DFT results

zinc tungsten oxide (Zn$_6$WO$_8$) (space group Fm$\bar{3}$m, cubic) (at 6 GPa) was studied in r2SCAN+rVV10, where its mean atomic volume equals 10.3 Å^3/atom.
MoIr (space group R-3m) was studied in GGA-PBE, where its mean atomic volume equals 15.0 Å^3/atom. When MoIr (Pmma) is measured, the volume is 14.64 Å³/atom (diffraction).
Within GGA-PBE, La4Ti3O12 (space group R-3) is found to have a mean atomic volume of 12.6 Å^3/atom. In the lab, it shows a volume of 12.33 Å³/atom (diffraction).
Within GFN1-xTB (tight binding), B$_2$NP (space group P$\bar{3}$m1, trigonal) (at 1 GPa) is found to have a mean atomic volume of 10.0 Å^3/atom.